Simulation summary

PET-MAD-S 1.6 (machine-learned potential) run on La4ZnAg2In (R-3m) finished: average volume per atom = 28 Å³/atom
TM run on Sc2IrAgAl4 (Amm2), -1.5% biaxial strain in the (010) plane finished: calculated VBM–CBM gap = 0.0 eV
HSE run on HfAuGa (P-62m) finished: calculated VBM–CBM gap = 0.0 eV
DFT-LDA run on CoPdSi4 (R-3m), keeping the RuPdSi4 lattice finished: N(E) within ~0.2 eV of E_F = 0.229 states/eV per atom
r2SCAN+D3(BJ) run on rhombohedral sulfur, external pressure of 1.5 GPa (remark: without LO-TO splitting) finished: maximum zone-center phonon frequency (no LO-TO splitting) = 474 1/cm [observed: S (R-3) at ambient pressure: highest zone-centre phonon 471 cm⁻¹ (183 K, Raman)]
rVV10 run on C7H5NS5 (P-1), -0.5% uniaxial strain parallel to [100] finished: conduction-band effective mass = 1.29 mₑ
HSE run on Hg2Mn2SeTe3 (P3m1) finished: highest spin magnetic moment among all atomic sites = 4.533 μ_B
HSE run on CuMo8 (I4/mmm), +1% uniaxial strain along [110] finished: calculated VBM–CBM gap = 0.0 eV
GGA-PBEsol run on MnCo3Pd (Imm2) (remark: doubtful) finished: longest Mn bond length in the first coordination shell = 2.584 Å
GGA-PBEsol run on NaCuPS4 (I-4) (remark: doubtful: the smearing may have much effect on the result) finished: total magnetic moment per atom = 0.1 μ_B/atom
r²SCAN run on Co2PdNi4 (I4mm) finished: total magnetic moment per atom = 1.0 μ_B/atom
r²SCAN run on LaY4 (I4/m) finished: polycrystalline shear wave velocity = 1.867 km s⁻¹, θ_D^el = 191.3 K
vdW-DF3-opt1 run on Cu4Cd2SnSiS2Se6 (Cm), +3% uniaxial strain parallel to [001] (remark: doubtful: the gap is so narrow that the bands may be crossed or inverted) finished: calculated smallest direct gap = 0.031 eV
PET-OMat-S+D3(BJ) (machine-learned potential) run on C5H8Cl8V2O5 (P2_1/c) finished: lowest optical phonon frequency at Γ (imaginary shown as negative) = 31.11 1/cm
GGA-PBEsol run on Zr3PtPdNiAl3 (P-6) finished: calculated VBM–CBM gap = 0.0 eV
PET-OMat-S (machine-learned potential) run on Ta4RuCo4Ni (P4/mmm) (remark: without LO-TO splitting) finished: maximum zone-center phonon frequency (no LO-TO splitting) = 208 1/cm